Computed values

- Mg2SiO4 (P-3m1), under uniaxial strain of +3.6% in the [11-20] direction, other dimensions fixed: DFT (PBEsol) (remark: without LO-TO splitting) ω_max(Γ) 941 1/cm [measured: unstrained Mg2SiO4 (Fd-3m): highest zone-centre phonon 834 cm⁻¹ (Raman)]
- In2ZnSe4 (P-42m): r²SCAN+D4 theoretical smallest direct gap 1.416 eV [measured: In2ZnSe4 (alloy, I-42m): smallest direct gap 1.82 eV]
- Ag2Au3Ba (P6/mmm): MACE-MPA-0 (machine-learned potential) frequency of the lowest Γ-point optical mode (negative values denote imaginary frequencies) 25.43 1/cm
- FeSi-type RuSi (P213), +1.5% uniaxial strain along [001]: HSE06 hybrid DFT density 8.308 g/cc, mean nearest-neighbour (NN) spacing 2.365 Å, min. Ru–1NN distance 2.365 Å, maximum distance from Ru to its first-shell neighbors 2.880 Å, average strain perpendicular to the loading direction -0.493 % [measured: unstrained RuSi (FeSi type, P213): density 8.25 g/cm³]
- TiCo5 (Cmmm): PBEsol+SOC net magnetization 0.93 μ_B/atom
- TiHf4Sc (Amm2), under biaxial strain of -2.4% in the (100) plane: DFT (PBEsol) (remark: without LO-TO splitting) ω_max(Γ) 240 1/cm
- ZnHg2SeTe2 (Cm): DFT (PBEsol) average volume per atom 30.2 Å^3/atom
- ZnLaSi3 (I-4m2): MACE-MPA-0 (machine-learned potential) bulk elastic modulus 76 GPa
- MgSr5Se6 (C2/m): evGW@r²SCAN theoretical VBM–CBM gap 3.93 eV
- Bi2Al3SbO6 (C2/m): DFT (PBEsol) enthalpy of formation -1.96 eV atom⁻¹
- AlSiS (R-3m): DFT-LDA theoretical smallest direct gap 1.228 eV
- RuV2Ti (F-43m), at 9 GPa: AM05 (remark: without LO-TO splitting) ω_max(Γ) 310 1/cm
- Ag4NaI5 (I4/mmm): HSE06 hybrid DFT theoretical VBM–CBM gap 2.05 eV
- SnTiGe2Te2 (P4mm), -1.2% uniaxial strain along [001]: WC DOS near EF (about ±0.2 eV) 0.440 states/eV per atom
- Sc4AsSb2Bi (P2/m), -1.2% biaxial strain in the (001) plane: r2SCAN meta-GGA (remark: without LO-TO splitting) ω_max(Γ) 268 1/cm
- KCsSe (P42/mmc): SG4 conduction-band effective mass 0.34 m₀